formula & symmetry & case & measured & functional & calculated lowest direct band-gap energy E_dir [eV] \\
\hline
ZnK4As2 & R-3m & external pressure of 0.5 GPa & - & HSE06@PBE & 1.472 \\
InI & Cmcm & - & - & WC & 1.231 \\
KTaO3 & Pm-3m & -1.5% uniaxial strain along [001] & unstrained KTaO3 (Pm-3m): smallest direct gap 4.15 eV (295 K, spectroscopic ellipsometry) & GW (G0W0 from PBE) & 3.940 \\
cubic Rb2Te & - & - & - & r²SCANh & 3.081 \\